Computed values

When KGeOsO₅ in C2/c is calculated with r2SCAN meta-GGA, the maximum local moment m_max is 0.88 μB and the magnetization is 0.22 T.
We ran r²SCAN linear response, mean field on potassium dithioferrate in I4̄2d and found that its Néel temperature in the mean-field approximation (linear response) is 1560 K.
When cesium silver indium bromide in I4̄2m is calculated with HSEsol, the calculated minimum direct band gap is 3.76 eV, the theoretical density is 3.77 g cm⁻³ and the energy relative to competing phases is 76 meV/atom. When Cs2AgInBr6 (Fm-3m) is measured, the optical gap is 2.36 eV (powder, diffuse reflectance).
When actinium cobalt neptunium oxide (Ac₂CoNpO₇) in Imma is calculated with r2SCAN meta-GGA, the formation energy per atom is -3.0 eV per atom.
We ran GW (G0W0 from r²SCAN) on Ac2O2S in I4/mmm and found that its calculated E_gap is 4.5 eV.
We ran r2SCAN meta-GGA on RbPt₂In₂ intermetallic in I4/mmm (spin-unpolarized) and found that its atomic volume is 24 Å³ per atom.
We ran HSEsol on cesium lithium mercury chloride (CsLiHgCl₄) in I222 and found that its formation energy per atom is -1.5 eV per atom.
We ran DFT (PBE) on yttrium scandium boride (Y₂ScB₆) in P6/mmm and found that its net spin moment is 0.0 μB per atom.
When potassium sodium silver fluoride (K₂NaAgF₆) in Fm3̄m is calculated with HSE06 hybrid DFT, the formation energy per atom is -2.2 eV per atom.
When copper zinc gallium sulfide (Cu₂ZnGa₂S₅) in C222 is calculated with HSE06 hybrid DFT, the calculated E_gap is 2.0 eV.
When manganese monoxide in Pbca is calculated with r²SCAN+U, the theoretical density is 4.23 g cm⁻³ and the energy relative to competing phases is 38 meV/atom. In experiments on MnO (manganosite, cubic, Fm-3m), the density is 5.364 g/cm³ (specific gravity).
We ran r²SCAN+rVV10 on calcium acetylide in I4/mmm and found that its net spin moment is 0.0 μB per atom.
We ran HSEsol on double perovskite cesium sodium indium chloride and found that its atomic volume is 29 Å³ per atom.
When lithium chromium sulfide (LiCrS₂) in P6₃mc is calculated with DFT (PBE), the maximum local moment m_max is 2.56 μB, the magnetization is 0.00 T and the ferromagnetic stabilization energy relative to the lowest competing magnetic order is -32 meV per magnetic atom. As measured, LiCrS2 (phase not stated) has an ordered moment of 2.26 μB (for Cr, 4.2 K).
When potassium copper vanadium selenide (KCu₂VSe₄) in Ama2 is calculated with DFT (PBE), the theoretical density is 4.31 g cm⁻³, the energy relative to competing phases is -4 meV/atom and the crystal binding energy relative to isolated atoms is 3.68 eV per atom.
When scandium iron silicide (Sc₃Fe₂Si₃) in Cmcm is calculated with r2SCAN meta-GGA, the formation energy per atom is -0.7 eV per atom.